Simulation summary

Ag₂Pd₂AuSn (space group P1)
functional: DFT (r2SCAN)
density of electronic states g(E) within roughly 0.4 eV on either side of the Fermi level: 0.314 states/eV per atom
largest normal-mode wavenumber at the simulation cell's Brillouin-zone center: 171.2 cm⁻¹
formation energy referenced to the C2 phases of Ag₄AuSn and Pd₄AuSn: -32.44 meV per atom

ordered Sr₀.₅Ca₁.₅P (space group R-3m)
functional: HSE06+D3(BJ)
bulk modulus B_0: 22 GPa

LaGeAl₃ (space group I4mm)
functional: PET-MAD-S 1.6 (machine-learned potential)
V/N: 21 Å^3/atom

molybdenum diarsenide (space group C2/m), +1.5% uniaxial deformation along [001]
functional: r2SCAN+D3(BJ)
V/N: 17 Å^3/atom
lab value: unstrained MoAs2 (C2): volume = 16.77 Å³/atom (diffraction)

PdPbBr₆ (space group R-3m)
functional: hybrid DFT (HSE06)
calculated lowest direct band-gap energy E_dir: 1.079 eV

TaPt₃ (space group Pm-3m)
functional: r2SCAN+SOC
density of electronic states g(E) within roughly 0.2 eV on either side of the Fermi level: 1.123 states/eV per atom

D03 triiron aluminide, under biaxial strain of -1% in the (001) plane
functional: SCAN
V/N: 12 Å^3/atom

Ti₄C₅ (space group I4/m), in the Ti₄O₅ lattice
functional: DFT (r2SCAN)
density of electronic states g(E) within roughly 0.2 eV on either side of the Fermi level: 0.360 states/eV per atom

Si2GeSn (space group P3m1), -3% biaxial strain in the (10-10) plane, other dimensions held
functional: AM05
calculated band gap E_g: 0.0 eV

EuMg₂Au (space group Cmcm)
functional: DFT (r2SCAN)
wavenumber of the lowest-lying optical phonon at the Brillouin zone centre (negative if imaginary): 51.47 cm⁻¹

CsZnAs (space group C2/m), pressure: 2 GPa
functional: DFT-PBEsol
remark: without LO-TO splitting
highest optical phonon frequency at Γ: 276 cm⁻¹

CsLiZrBr₄Cl₂ (space group C2)
functional: DFT-PBEsol
ΔE_f: -1.8 eV/atom